Simulation summary

Crystal & Symmetry & System & Theory & Remark & Calculated band gap [eV] & observed \\
\hline
Ba4Cu3SnO9 & Pm-3n & - & hybrid DFT (HSE06) & - & 2.32 & - \\
KCuHfSe3 & Cmcm & - & hybrid DFT (HSE06) & - & 1.17 & KCuHfSe3 (P21/m): band gap 1.3 eV (powder, diffuse reflectance) \\
CuAuTe4 & P2/c & - & hybrid DFT (HSE06) & - & 0.00 & - \\
Y2HfO4Cl2 & I4/mmm & - & hybrid DFT (HSE06) & - & 5.64 & - \\
NaSc(CN2)2 & Pbcn & - & DFT (r2SCAN) & - & 3.45 & - \\
KLiI2 & I-42d & - & hybrid DFT (HSE06) & - & 4.42 & - \\
LiCu2PS4 & I-42m & - & hybrid DFT (HSE06) & - & 2.86 & - \\
KNaP3 & Fmmm & - & r2SCAN+rVV10 & - & 0.62 & - \\
KNiO2 & C2/m & - & r2SCAN+U & - & 0.98 & - \\
TaSbO3 & P1 & NSP calculation & r2SCAN+D4 & - & 0.91 & - \\
RbAcMg2S4 & R-3m & - & GW (G0W0 from r2SCAN) & - & 4.60 & - \\
Lu4BiO4I & Cmmm & - & hybrid DFT (HSE06) & - & 1.03 & - \\
K2BaGe4 & R3m & - & hybrid DFT (HSE06) & - & 1.29 & - \\
CaPtAl2 & Cmcm & - & DFT (r2SCAN) & - & 0.00 & - \\
BiI & P21/m & - & hybrid DFT (HSE06) & - & 1.47 & BiI (C2/m): band gap 0.12 eV (at 316 K, by angle-resolved photoemission, on a single crystal) \\
LiBeVO4 & I212121 & - & DFT (r2SCAN) & - & 3.27 & - \\
NdN & Fm-3m & - & hybrid DFT (HSE06) & 4f levels left out & 0.58 & - \\
KClO4 & Pnma & - & hybrid DFT (HSE06) & - & 7.90 & band gap 6.0 eV (approximate value) \\
SrFeAsF & P4/nmm & - & DFT (r2SCAN) & - & 0.48 & - \\
NbBr4F & I-4 & - & vdW-DF-cx & - & 1.78 & - \\
Ra2SrMoO6 & I4/m & - & DFT (r2SCAN) & - & 2.56 & - \\
LiBa2Cd & Fm-3m & - & DFT (r2SCAN) & - & 0.00 & - \\
LiBaLaWO6 & I-4 & - & hybrid DFT (HSE06) & - & 4.69 & - \\
HeFe2F6 & Fm-3m & - & hybrid DFT (HSE06) & - & 5.57 & - \\
elpasolite Cs2NaBiF6 & Fm-3m & - & hybrid DFT (HSE06) & - & 6.45 & - \\
LaP3O9 & C2221 & - & r2SCAN0 & - & 8.71 & - \\
LiGaSi2N4 & Pc & - & hybrid DFT (HSE06) & - & 5.33 & - \\
Cu2ZnAl2Te5 & C2 & - & hybrid DFT (HSE06) & - & 2.11 & - \\
B3PS6 & R3 & - & hybrid DFT (HSE06) & - & 2.81 & - \\
Na3Ca(SO4)2F & Fmm2 & - & hybrid DFT (HSE06) & - & 6.93 & - \\
KSbF6 & I4/m & - & PBE0 & - & 8.86 & - \\
U2W & P6/mmm & - & DFT (PBE) & - & 0.00 & - \\